rock-salt LaSb [Fm-3m] / PET-OMat-S (machine-learned potential) / volume 35.1 A^3/atom [experiment: volume 34.17 Å³/atom (diffraction)]